First-principles data

Within DFT-LDA, ordered Zn₀.₂₅Cd₀.₇₅Se (No. 121) (-2.4% uniaxial deformation along [110]) is found to have a theoretical smallest direct gap of 0.479 eV.
In the lab, unstrained CdSe (P63mc) shows a band gap of 1.74 eV (300 K). wurtzite cadmium selenide (ε_biax = +1.5% in the (0001) plane, all other strains zero) was studied in DFT (PBE), where its theoretical smallest direct gap equals 0.485 eV.
Within DFT (PBEsol), SnHfSrPbO₆ (No. 47) (at 12 gigapascals) is found to have a theoretical smallest direct gap of 3.551 eV.
In experiments on unstrained SrSe (NaCl structure, Fm-3m), the smallest direct gap is 4.47 eV (2 K, at X). strontium selenide (No. 225) (+2.4% shear deformation between [001] and [110]) was studied in DFT-LDA, where its theoretical smallest direct gap equals 2.429 eV.
As measured, unstrained TiO2 (anatase, I41/amd) has a smallest direct gap of 3.5 eV. Within GW (G₀W₀@PBE), TiO2 (Fm-3m) (on the lattice of HfO2) is found to have a theoretical smallest direct gap of 2.343 eV.
As measured, unstrained SiO2 (P42/mnm) has an optical gap of 8.75 eV (single crystal, 290 K, optical absorption threshold). silicon dioxide (No. 180) (ε_biax = -3% in the (0001) plane, all other strains zero) was studied in GLLB-SC, where its theoretical smallest direct gap equals 9.988 eV.
Within WC, Pb₃CdTe₄ (lead cadmium telluride) (No. 166) is found to have a theoretical smallest direct gap of 0.659 eV.
Cd2SSe (Pmn21) was studied in revPBE, where its theoretical smallest direct gap equals 0.842 eV.